Calculated properties

According to WC, AsNbO4 in Cmc21 (remark: doubtful: it includes the strain energy of another functional's geometry) has an E_f of -1.97 eV/atom. At the hybrid DFT (HSE06) level, VInO₄ in F4̄3m (same cell size and shape as InTaO₄) shows an average nearest-neighbor distance ⟨dNN⟩ of 1.792 Å and an average V-site bond length (4 nearest neighbors) of 1.726 Å. At the r2SCAN+D3(BJ) level, CaSc2SnO6 in R3 shows a total (electronic + ionic) dielectric constant of 14.2. According to DFT (PBEsol), ZnIrPt₂ in Cmmm has an average volume per atom of 14.3 Å³ per atom. According to DFT (PBEsol), ordered RbAgSe₀.₅Te₀.₅ in P6̄m2 ((101̄0) in-plane biaxial strain of -1%) has an average volume per atom of 30.7 Å³ per atom. At the DFT (PBEsol) level, Sc4SnO8 in C2/m (remark: doubtful) shows a directional harmonic mean hole mass ⟨1/mh*⟩⁻¹ of 4.113 m_e. At the DFT (r2SCAN) level, AlLuLi₂O₄ in I4̄2m shows a density ρ of 5.783 g cm⁻³, an average nearest-neighbor distance ⟨dNN⟩ of 1.861 Å, an a-axis length of 4.981 Å, a unit-cell edge length c of 6.476 Å and an average Lu-site bond length (8 nearest neighbors) of 2.489 Å. At the SevenNet-l3i5 (machine-learned potential) level, Rb₂AsOF₅ in I4mm ((110) biaxial strain, ε∥ = +1%, ε⊥ = 0) shows a strain-induced change in total energy of 0.368 meV per atom and a mean biaxial stress (tension positive) of 0.303 GPa. At the DFT-LDA level, Sr3SiO in Imma shows a frequency of the highest optical mode at Γ in the computed cell of 364.7 cm^-1. When YKS2 (R-3m) is measured, the band gap is 4.01 eV (doped, band edge in photoluminescence excitation). At the GAM level, YKS₂ in R3̄m ((112̄0) in-plane biaxial strain of +2%) shows a calculated Eg of 2.53 eV. At the DFT (PBEsol) level, Sc₂ZnO in R3m (same cell size and shape as MgSc₂O) shows a DOS within ~0.2 eV of EF of 0.795 states/eV per atom and an average Fermi velocity of 2.369 10⁵ m/s. At the DFT (r2SCAN) level, BeOsGe in I4mm shows an electron effective mass m* of 0.47 m_e. According to DFT (r2SCAN), CdScRbBr₆ in P312 (remark: doubtful) has a directional harmonic mean hole mass ⟨1/mh*⟩⁻¹ of 3.799 m_e. According to r2SCAN+D3(BJ), PtBaSeO₆ in P312 (remark: doubtful) has a directional harmonic mean hole mass ⟨1/mh*⟩⁻¹ of 5.445 m_e. According to DFT (r2SCAN), Ag2SnSb in Fm-3m has a wavenumber of the lowest-lying optical phonon at the Brillouin zone centre (negative if imaginary) of 62.96 cm^-1. According to r2SCAN+D4, In2AlBAs4 in Amm2 (on the lattice of In2AlBP4) (remark: doubtful: the gap is so narrow that the bands may be crossed or inverted) has a calculated direct gap Eg,dir of 0.103 eV. According to G0W0+BSE, PbLi₂GeS₄ in I4̄2m has a RI at 589 nm (incl. excitons) of 3.136. According to DFT (PBEsol), Ta2Ti4C3 in P3m1 (remark: without LO-TO splitting) has a top zone-centre optical mode of 656 cm^-1. According to DFT-LDA, CuPtCaGe₂ in I4̄m2 has an average volume per atom of 17.5 Å³ per atom. At the Stillinger-Weber (force field) level, ordered Hg₀.₂Zn₀.₈Te₀.₈S₀.₂ in I4̄ shows a wavenumber of the lowest-lying optical phonon at the Brillouin zone centre (negative if imaginary) of 73.22 cm^-1. Experimentally, unstrained CdTe (zinc blende, F-43m) has a band gap of 1.5 eV. According to RS-DDH, CdTe (+2% strain applied along the [001] axis) has a calculated direct gap Eg,dir of 1.247 eV. At the DFT-LDA level, ScAgTe2 in R3m shows an average volume per atom of 27.0 Å³ per atom. According to DFT-LDA, In2Ga2PSb3 in R3m has a DOS within ~0.2 eV of EF of 0.035 states/eV per atom. According to AM05, ordered BaAl₂Si₁.₅Sn₀.₅ in P4̄m2 has an average volume per atom of 22.7 Å³ per atom. At the DFT (PBEsol) level, Pt₃Si₂ in P3̄m1 shows a DOS within ~0.2 eV of EF of 0.378 states/eV per atom, an intraband plasma frequency ωp (isotropic average) of 7.178 eV, an ωp (basal plane) of 7.667 eV, a c-axis Drude plasma frequency of 6.083 eV, an orientationally averaged ρλ figure of merit of 8.920 10⁻¹⁶ Ω m² and a resistivity–mean free path product in the basal plane of 7.846 10⁻¹⁶ Ω m². At the PET-OMat-S (machine-learned potential) level, Ir₂CoSi₆ in P3̄m1 shows a wavenumber of the lowest-lying optical phonon at the Brillouin zone centre (negative if imaginary) of 67.42 cm^-1. According to DFT-LDA, ScLa₃S₄ in Cmmm has a calculated Eg of 0.00 eV. According to DD-r2SCANH, SrCaAuSb in F-43m (+0.75% uniaxial strain along [100]) has a calculated Eg of 0.82 eV. At the HISS+SOC level, NbBSe in R3̄m (+1.5% strain applied along the [11̄00] axis) shows a calculated Eg of 0.00 eV. According to DFT (PBEsol), CuPtTiMg in F4̄3m (same cell size and shape as MgTiPtPd) has a DOS within ~0.2 eV of EF of 0.826 states/eV per atom, an average Fermi velocity of 3.076 10⁵ m/s, an intraband plasma frequency ωp (isotropic average) of 3.855 eV and an orientationally averaged ρλ figure of merit of 11.01 10⁻¹⁶ Ω m². At the DFT (PBEsol) level, In4GaAs2Sb3 in R3m shows an E_f of -0.11 eV/atom. According to GW (G₀W₀@r2SCAN), ordered Cd₀.₂₅Zn₀.₇₅Te in R3m (+1.5% strain applied along the [112̄0] axis) has a calculated direct gap Eg,dir of 2.092 eV.